CuMnO2 (space group P-1, #2) (+2% biaxial strain parallel to (001)) was studied in DFT-LDA, where its largest spin moment on one atom equals 3.800 μB. In the lab, unstrained CuMnO2 (triclinic, magnetically ordered, P-1) shows an ordered moment of 3.05 μB (powder, for Mn, earlier neutron diffraction).
Ca2NiO4 (space group I4/mmm, #139) (antiferromagnetic order between adjacent (110) planes) was studied in HSE, where its largest spin moment on one atom equals 0.000 μB.